Computed values

## tetragonal ferrous selenide (space group P4/nmm), 2D form, 1 ML
LDA results
remark: doubtful
N(E) within ~0.2 eV of E$_F$: 0.702 states/eV per atom

## zinc-blende gallium(III) nitride(110) slab, t$_{film}$ = 6.4 Å
PBE results
remark: doubtful: it includes the strain energy of another functional's geometry
E$_{surf}$: 1.8 J/m2

## NiSi2 (space group Immm), As substituting for Si, under +2% of biaxial strain in the (110) plane, 1 in 16
LDA results
remark: doubtful: it includes the strain energy of another functional's geometry
substitution energy: 0.7 eV

## NiAs-type chromium monoantimonide(10$\bar{1}$0) slab (space group P6$_3$/mmc), t$_{film}$ = 3.5 Å
PBEsol results
calculated electronic band gap: 0.0 eV
measured: bulk CrSb (P63/mmc): band gap = 0 eV (metallic, no gap)

## tetragonal HfZrSi$_2$O$_8$ (space group I$\bar{4}$m2), neutral Hf on the Si site (site 2 of 2), 36 atoms per supercell, pure elements as reference
PBE results
remark: doubtful: it includes the strain energy of another functional's geometry
formation energy E$_f$: 1.6 eV

## tetragonal Fe$_{12}$Pt$_3$Pd (space group I4/mmm), neutral Pt vacancy (site 1 of 2), 32 atoms per supercell, pure elements as reference
PET-OMat-S (machine-learned potential) results
formation energy E$_f$: 2.6 eV

## alpha-titanium sesquioxide(0001) slab, t$_{film}$ = 9.3 Å
PBE results
N(E) within ~0.2 eV of E$_F$: 1.064 states/eV per atom

## alpha-disodium disulfide (space group P$\bar{6}$2m)
PBE results
unit-cell parameter a: 7.672 Å
lattice parameter c: 5.383 Å
crystallographic density D$_x$: 1.999 g/cm³
mean NN distance: 2.527 Å
shortest nearest-neighbor distance: 2.147 Å
measured: a = 7.629, c = 5.394 Å (α, Na2O2 type, X-ray diffraction), density = 2.01 g/cm³ (α, Na2O2 type)

## trigonal hafnium(IV) telluride (space group P$\bar{3}$m1), 2D form, 1 ML
rev-vdW-DF2 results
remark: doubtful
work function φ: 4.9 eV

## rhombohedral LiMg$_2$(10$\bar{1}$0) slab (space group R32), t$_{film}$ = 6.3 Å
LDA results
N(E) within ~0.2 eV of E$_F$: 0.498 states/eV per atom

## hcp cadmium metal(10$\bar{1}$0) slab, t$_{film}$ = 7.6 Å
PBE+D3 results
work function φ: 3.9 eV
measured: Cd (hexagonal close-packed, P63/mmc): work function = 4.07 eV (photoelectric)

## stishovite (SiO2) (space group P42/mnm), (100) surface, 10.5 Å film
HSE06@PBE results
ionization energy: 10.0 eV
measured: SiO2 (amorphous): ionisation energy = 9.4 eV

## hexagonal Ge$_3$C(10$\bar{1}$0) slab (space group P6$_3$mc), t$_{film}$ = 15.6 Å
PBEsol results
work function φ: 4.7 eV

## Pd (space group Fm-3m), (110) surface, 5.5 Å film
r²SCAN results
N(E) within ~0.2 eV of E$_F$: 2.072 states/eV per atom

## TiHfCN (space group R-3m)
PBEsol results
unit-cell parameter a: 3.129 Å
lattice parameter c: 30.44 Å

## rhombohedral gallium trifluoride (space group R$\bar{3}$c), Cd atom occupying a Ga lattice site, 1 out of 8
HSE06 results
calculated largest gap near E$_F$: 6.337 eV
calculated highest occupied to lowest unoccupied eigenvalue gap: 0.000 eV
net spin magnetisation per cell: 1 μB
max. atomic spin moment m$_s$: 0.203 μB
measured: undoped GaF3 (rhombohedral, R-3c): band gap = 9.6 eV

## Sb4Se3Te3 (space group Cm), sheet, 1 layer
r2SCAN+D3(BJ) results
cleaving energy: 0.3 J/m2

## bcc indium metal(111) slab, t$_{film}$ = 8.8 Å
PBE results
remark: doubtful
total density of states (TDOS) at E$_F$: 0.298 states/eV per atom

## α-caesium chloride(110) slab, t$_{film}$ = 23.0 Å
PBEsol results
electron affinity (EA): 0.9 eV

## cubic HfTa$_3$C$_4$ (space group Pm$\bar{3}$m)
r²SCAN results
remark: doubtful
N(E) within ~0.4 eV of E$_F$: 0.310 states/eV per atom

## Cd2ZnS2Se (space group P3m1), (11-20) surface, 8.3 Å film
AM05 results
E$_{surf}$: 0.4 J/m2

## β-iron monoboride(001) slab, t$_{film}$ = 6.0 Å
PET-OMat-S (machine-learned potential) results
E$_{surf}$: 2.8 J/m2

## Al3PAs2 (space group P3m1)
PET-MAD-S 1.6 (machine-learned potential) results
cell volume per atom: 22 Å^3/atom

## orthorhombic ZrTiH$_2$ (space group Pmmm)
rev-vdW-DF2 results
N(E) within ~0.4 eV of E$_F$: 0.608 states/eV per atom

## orthorhombic K$_2$SeS$_2$ (space group Cmc2$_1$)
PBEsol results
remark: doubtful
direction-averaged optical dielectric constant: 5.802
polarization-averaged long-wavelength refractive index: 2.409

## Ag3Cu3Sn2 (space group Pm)
PET-OMAD-S (machine-learned potential) results
polycrystalline shear modulus in the Voigt-Reuss-Hill approximation: 28.59 GPa
VRH-averaged elastic modulus E: 78.33 GPa

## hafnium disulphide, 2D form
LDA results
electron affinity (EA): 5.4 eV

## rhombohedral InSbSeTe$_2$ (space group R3m), 2D form, layer count 2
PBE+D3(BJ) results
mean NN distance: 2.895 Å
out-of-plane distance between the outermost atoms: 16.68 Å
average layer spacing d$_{avg}$: 9.671 Å

## trigonal Ga$_3$PAsSb(11$\bar{2}$0) slab (space group P3m1), t$_{film}$ = 8.1 Å
MS2 results
ionization energy: 5.1 eV

## Fe2CoNi (space group P4/mmm)
MACE-MPA-0 (machine-learned potential) results
bulk modulus B: 151 GPa

## TaSnTe4 (space group P2/m), sheet, 1 layer
rVV10 results
remark: doubtful
N(E) within ~0.2 eV of E$_F$: 0.344 states/eV per atom

## HfNbO4 (001) surface (space group I4_1/a, tetragonal), 5.2 Å film
CHGNet 0.3.0 (machine-learned potential) results
E$_{surf}$: 0.6 J/m2